Calculated properties

rhombohedral NaLiTaNbO6 (No. 146); SevenNet-0 (machine-learned potential); volume: 12.5 Å³ per atom
orthorhombic Ga2AlAs2Sb (No. 31); PBEsol; hole mass (harmonic mean over directions): 0.095 m_e; shear modulus (Hill average): 37.30 GPa; Young's modulus (Hill average): 93.23 GPa; Poisson's ratio (Hill average): 0.250; Vickers hardness (empirical estimate): 5.632 GPa
tetragonal Ti3CN2 (No. 139), (001) surface, 12.7 Å thick; LDA (remark: doubtful: it includes the strain energy of another functional's geometry); surface energy: 1.59 J/m²
Si2As3PO14 (P1); MACE-MPA-0 (machine-learned potential); transverse speed of sound in a polycrystal: 4.239 km/s; elastic Debye temperature: 632.0 K
hexagonal TaSi2; vdW-DF-cx; density of states within about 0.2 eV of the Fermi level: 0.365 states/eV per atom
trigonal SnO2 (No. 154), (0001) surface, 10.6 Å thick; CHGNet 0.3.0+D3(BJ) (machine-learned potential); surface energy: 1.02 J/m²
orthorhombic WMoSTe3 (No. 44); LDA (remark: doubtful: it includes the strain energy of another functional's geometry); energy of formation: -0.32 eV per atom
low kalsilite (KAlSiO4), Sb_Si defect, 1 out of 6; PBEsol; substitution energy: 6.57 eV
chalcopyrite AgGaSe2, (110) surface, 8.4 Å thick; TPSS; ionization potential: 5.72 eV
zinc-blende SiGe (No. 216); PBEsol; volume: 21.3 Å³ per atom
monoclinic NbW3S4Se4 (No. 8); PBE+D3(BJ); energy of formation: -0.81 eV per atom
tetragonal LiO4I (No. 88), two-dimensional structure, number of layers: 4; r2SCAN+D4; electron affinity: 6.56 eV
monoclinic CoNiCu2 (No. 8), Pt_Ni defect (next to 4 Co, 6 Cu and 2 Ni), with 16.7% platinum; PBE; lattice constant a: 8.445 Å; lattice constant b: 2.522 Å; lattice constant c: 8.867 Å; mean distance from the doped site to its 12 nearest neighbours: 2.584 Å; change in volume per atom: 2.135 %
cubic In (No. 229), (111) surface, 18.7 Å thick; r2SCAN+rVV10; work function: 3.90 eV [measured: In (I4/mmm): work function = 4.12 eV]
orthorhombic MgY2NiCu (No. 65); PET-OMat-S (machine-learned potential); shear modulus (Hill average): 25.57 GPa; Young's modulus (Hill average): 67.57 GPa; highest zone-centre vibration of the computed cell: 216.4 cm⁻¹; Poisson's ratio (Hill average): 0.321; longitudinal speed of sound in a polycrystal: 4.348 km/s; transverse speed of sound in a polycrystal: 2.232 km/s
tetragonal MgAgSb (No. 119), Te_Sb defect, +1.2% (001) epitaxial strain, dopant fraction 1/8; PBEsol; density of states within about 0.4 eV of the Fermi level: 0.178 states/eV per atom
monoclinic Hg2P3Cl (No. 15), (001) surface, 11.2 Å thick; PBEsol; electron affinity: 4.81 eV
monoclinic TaSnSe4 (No. 10), neutral Sn_i defect, 24 atoms per supercell, pure elements as reference; MACE-MPA-0 (machine-learned potential) (remark: doubtful: it includes the strain energy of another functional's geometry); defect formation energy: 0.94 eV
monoclinic ZnAg5Sb2 (No. 5), large pair separation; LAK; density of states within about 0.4 eV of the Fermi level: 0.272 states/eV per atom
rhombohedral In2TeSe (No. 160), two-dimensional structure, 1-layer-thick film; PBE+D3(BJ); energy of formation: -0.28 eV per atom
orthorhombic Cu2GaAlO4 (No. 58); MACE-MPA-0+D3(BJ) (machine-learned potential); volume: 10.6 Å³ per atom
rhombohedral Hf4N3 (No. 160), (11-20) surface, 6.4 Å thick; MACE-MPA-0 (machine-learned potential); surface energy: 2.05 J/m²
orthorhombic HfZr3O8 (No. 38), neutral v_O defect (site 3 of 6), 24 atoms per supercell, pure elements as reference; RPBE; defect formation energy: 6.02 eV
trigonal SrMg2Sb2 (No. 164), neutral v_Sr defect, 30-site supercell; PBE; mean outward shift of the defect site's first shell of neighbours: -0.006 Å; largest shift of a host atom: 0.077 Å
trigonal Li2SnN2 (No. 164), (11-20) surface, 6.5 Å thick; r2SCAN; surface energy: 1.53 J/m²
TlInS2-III (No. 194), (11-20) surface, 9.6 Å thick; PBEsol; surface energy: 0.45 J/m²
HfSSe (P3m1), sheet, 2 layers; PET-OMAD-S+D3(BJ) (machine-learned potential); cleavage energy: 0.71 J/m²
rhombohedral MnBi2Se2Te2 (No. 160), two-dimensional structure, number of layers: 2; PBE+D3(BJ); cleavage energy: 0.46 J/m²
Ta2NbW3C5 (P1); r2SCAN; energy of formation: -0.30 eV per atom
rhombohedral InAl4P3As2 (No. 160), (11-20) surface, 8.0 Å thick; r2SCAN+rVV10; electron affinity: 4.18 eV
rhombohedral BaSr2TiMoO8 (No. 160); PBEsol; computed band gap: 2.91 eV
cubic SiGe3C4 (No. 221); MACE-MPA-0 (machine-learned potential); bulk modulus: 187 GPa